tungsten aluminum oxide WAlO4 [#12]
functional: PBEsol
V/N: 9.9 A^3/atom
lab value: volume = 9.78 Å³/atom (diffraction)

Sr3Hg2P4 [C2/m], +3% biaxial strain in the (010) plane
functional: PBEsol
E(ε) − E(0): 13.02 meV per atom
average in-plane normal stress (+ tensile, − compressive): 2.865 GPa

Zr2GeSb3 [#115]
functional: rSCAN
remark: doubtful: it includes the strain energy of another functional's geometry
ΔEf: -0.66 eV per atom

hcp Ti, +4.5% [0001]/[11-20] shear strain
functional: PBEsol
mean Fermi velocity ⟨vF⟩: 2.597 10⁵ m/s
E(ε) − E(0): 4.537 meV per atom
shearing stress: 1.849 GPa

Sn2Ge5Se7 [R-3m], +1.5% biaxial strain in the (0001) plane
functional: PBEsol
E(ε) − E(0): 3.012 meV per atom
average in-plane normal stress (+ tensile, − compressive): 1.449 GPa

Nb-Cr-Mo compound NbCr4Mo2 [#166], keeping the VCr4Mo2 lattice
functional: r2SCAN
average nearest-neighbour interatomic distance: 2.480 angstrom
avg. NN distance at the Nb site (8 neighbors): 2.588 angstrom

MoTi3S6Se2 [C2/m]
functional: r2SCAN
mass per unit volume: 4.105 g/cm^3
average nearest-neighbour interatomic distance: 2.445 angstrom
length of lattice vector a: 11.88 angstrom
b-axis lattice constant: 7.096 angstrom
c lattice constant: 6.849 angstrom
∠(a, c) of the conventional cell: 124.3 deg

RbNaGeF6 [#149]
functional: PET-MAD-S 1.6 (machine-learned potential)
bulk modulus K: 26 GPa

LaInSe3 [R3m]
functional: PET-OMAD-S+D3(BJ) (machine-learned potential)
V/N: 28.7 A^3/atom

C2H2N6O4 [#14], external pressure of 2 GPa
functional: r2SCAN+D3(BJ)
lowest optical phonon frequency at Γ (imaginary shown as negative): 47.89 cm⁻¹

zirconium germanide ZrGe2 [#139]
functional: HSE06
remark: doubtful: it includes the strain energy of another functional's geometry
ΔE (vs. P6222 phase): 224.7 meV per atom

Ti2Ni2SiGe [#11], external pressure of 12 GPa
functional: r2SCAN
V/N: 12.6 A^3/atom